## VCl<sub>3</sub> (vanadium(III) chloride) (R-3), nanosheet, 2 monolayers
PBE+D3(BJ) results
WF: 5.8 eV

## delafossite PdCoO<sub>2</sub> (R-3m), (11-20) slab, 7.2 Å slab
PBE results
WF: 4.7 eV
lab value: PdCoO2 (R-3m): work function 7.8 eV (single crystal, (0001) face, scanning tunnelling microscopy)

## IrPd<sub>2</sub>NiGe<sub>2</sub> (P2<sub>1</sub>/m), (010) slab, 3.8 Å slab
r2SCAN results
WF: 4.9 eV

## TaWC (P3m1), (11-20) slab, 4.6 Å slab
PBEsol results
WF: 3.9 eV

## ZrGe (Pnma), (100) surface, 14.2 Å film
PBE results
WF: 2.8 eV

## Mo (molybdenum) (Im-3m), (001) slab, 6.3 Å slab
PBE results
WF: 3.8 eV
lab value: work function 4.4 eV (single crystal, (001) face)

## CaMnSn (P4/nmm), (100) surface, 6.7 Å film
r2SCAN results
remark: not the ground state
WF: 3.4 eV

## MoPb<sub>2</sub> (P6<sub>2</sub>22), (0001) slab, 7.6 Å slab
r2SCAN results
WF: 4.2 eV

## HfWO<sub>4</sub> (Cmmm), (010) slab, 10.4 Å slab
WC results
WF: 3.2 eV

## GaHg (P2<sub>1</sub>3), (001) slab, 8.6 Å slab
PBE results
WF: 4.2 eV

## Nb<sub>2</sub>AsP (Imm2), (100) slab, 8.5 Å slab
PBE results
WF: 4.6 eV

## η-AuSn4 (Ccce), (001) surface, 6.5 Å film
PBEsol results
WF: 4.1 eV

## Li5Mg (P-62m), (10-10) surface, 18.3 Å film
RPBE results
WF: 2.3 eV

## LiRuGa<sub>2</sub>, slab model of the (110) surface, approximately 11 Å thick, with In on the outermost Ga sites
PBEsol results
WF: 4.3 eV

## K (Im-3m), (111) surface, 13.6 Å film
RPBE results
WF: 2.1 eV
lab value: K (bcc, Im-3m): work function 2.3 eV (polycrystal, photoelectric)

## InZrCN (P4/mmm), (110) surface, 4.6 Å film
PBE results
WF: 3.8 eV